First-principles data

We ran GGA-PBEsol on the Mn-Ga compound Mn₈Ga [I4/mmm, no. 139] and found that its volume is 10.7 Å³ per atom. We ran GGA-PBEsol on hexagonal lanthana [P3̄m1, no. 164] (under uniaxial strain of +1% in the [112̄0] direction) and found that its volume is 16.0 Å³ per atom. When unstrained La2O3 (Ia-3) is measured, the volume is 18.62 Å³/atom (diffraction). We ran optB88-vdW on the W-Ni compound WNi₂ [C2/m, no. 12] and found that its density of states within about 0.2 eV of the Fermi level is 0.862 states/eV per atom. When NiAs-type vanadium monosulfide [P6₃/mmc, no. 194] (under an applied pressure of 7.5 GPa) is calculated with r²SCAN, the lattice constant a is 3.124 Å, the lattice constant c is 6.019 Å, the density is 5.418 g/cm³, the mean distance to the nearest neighbour is 2.349 Å, the shortest distance from S to its first shell of neighbours is 2.349 Å and the longest distance from S to its first shell of neighbours is 2.349 Å. In experiments on VS (B8_1, P63/mmc) at ambient pressure, a = 3.36, c = 5.813 Å. In experiments on VS (hexagonal, P63/mmc) at ambient pressure, the density is 4.89 g/cm³ (theoretical density). When ordered Ga₀.₂₅In₀.₅Al₀.₂₅N [P4/mmm, no. 123] (constrained to the ScIn₂AlN₄ lattice) is calculated with r²SCAN, the theoretical band gap is 0.00 eV. We ran r²SCAN on Ge₂InMgPd₈Pt₂ [I4/mmm, no. 139] ((001) plane strained biaxially by +1.2%) and found that its volume is 16.1 Å³ per atom. We ran r²SCAN on CdI2-type hafnium disulfide (under uniaxial strain of +1% in the [0001] direction) and found that its mean electron mass is 0.60 electron masses. We ran LDA on Hf3NbCu4 [P4/mmm] (remark: doubtful) and found that its largest spin moment on one atom is 0.000 μB.